## MgO3Zn2 (space group P31m), neutral Zn vacancy defect (site 2 of 2), 36-atom supercell
revPBE results
net spin moment of the cell: 1.914 μB
largest spin moment on one atom: 0.177 μB

## rock-salt AgCl (space group Fm-3m)
PET-OMAD-S (machine-learned potential) results
formation energy: -0.42 eV/atom
measured: formation enthalpy = -127.1 kJ/mol (chlorargyrite, 298.15 K)

## ordered FeGe0.5Si0.5 (space group P2_1)
DFT-PBEsol results
shortest distance between two atoms: 2.291 Å

## Co2NiSi6(100) (space group I4/mmm), 5.7 Å slab
DFT-PBEsol results
remark: doubtful: it includes the strain energy of another functional's geometry
surface energy: 1.94 J/m2

## AlInN3Sc (space group P3m1), neutral N vacancy defect (next to 3 Al and 3 In), 24-atom supercell, elemental reference states
DFT (LDA) results
formation energy: 3.02 eV

## ordered InAs0.25P0.5Sb0.25 (space group I-42m)
MACE-MPA-0 (machine-learned potential) results
volume: 29.5 Å³/atom

## HfO4W (space group P2_1)
DFT-PBE results
bulk modulus: 237 GPa

## TaIrSi (space group Pnma)
DFT-PBEsol results
lattice constant a: 6.369 Å
lattice constant b: 3.781 Å
lattice constant c: 7.261 Å
measured: a = 6.381, b = 3.787, c = 7.268 Å (diffraction, on the paper's own axes)

## AsB2In2P3 (space group Pm)
DFT-PBEsol results
bulk modulus: 84 GPa

## AlCu(11-20) (space group P-6m2), 4.1 Å slab
DFT (LDA) results
work function: 4.61 eV

## Al2As3Ga(100) (space group I-4m2), 4.1 Å slab
HSE06@PBE results
electron affinity: 3.43 eV

## Fe4Ni (space group I4/mmm)
PET-OMat-S (machine-learned potential) results
shear modulus (Hill average): 55.12 GPa
Young's modulus (Hill average): 146.6 GPa
elastic constant C11: 172.1 GPa
elastic constant C12: 138.8 GPa
elastic constant C13: 119.7 GPa
elastic constant C33: 187.8 GPa

## ordered MoSe0.5Te1.5 (space group P3m1), P at the Se position, on 1 of 4 sublattice sites
PET-OMat-S (machine-learned potential) results
remark: doubtful: it includes the strain energy of another functional's geometry
substitution energy: 0.98 eV

## ordered Ge1.5Si1.5N4 (space group P-6), S at the N position (next to 3 Si), on 1 of 16 sublattice sites
LAK results
remark: doubtful: it includes the strain energy of another functional's geometry
substitution energy: 5.19 eV

## AgInMgSr (space group I4/mmm)
MACE-MPA-0 (machine-learned potential) results
volume: 26.4 Å³/atom

## MnP-type PdSi(001), 12.2 Å slab
DFT (LDA) results
remark: doubtful: it includes the strain energy of another functional's geometry
surface energy: 1.89 J/m2

## AlIn2N3 (space group Imm2)
DFT-PBE results
theoretical widest gap near the Fermi level: 0.586 eV
theoretical gap between filled and empty levels: 0.586 eV

## In7N2P5 (space group Cm)
PET-OMAD-S (machine-learned potential) results
shear modulus (Hill average): 32.38 GPa
Young's modulus (Hill average): 85.19 GPa
Poisson's ratio (Hill average): 0.316
Vickers hardness (empirical estimate): 4.889 GPa

## Ge3NiPt2Ti3 (space group I-4m2)
DFT-PBE results
remark: doubtful
mean electronic relative permittivity: 20.99
long-wavelength refractive index (mean over directions): 4.582

## BiKS2(11-20) (space group R-3m), 8.3 Å slab
DFT-PBE results
surface energy: 0.27 J/m2

## Ga3Pt2(0001) (space group P-3m1), 10.4 Å slab
DFT-PBE results
work function: 4.24 eV

## Si4VW(110) (space group C2/m), 5.9 Å slab
DFT-PBE results
mean distance to the nearest neighbour: 2.510 Å
distance between the film's outermost nuclei: 4.676 Å
shortest distance between two atoms: 2.485 Å

## rock-salt CHf(001) (space group Fm-3m), 16.1 Å slab
DFT-PBEsol results
theoretical band gap: 0.00 eV

## AgAu2 (space group Immm), (010) surface, 10.2 Å film
DFT-PBEsol results
work function: 4.92 eV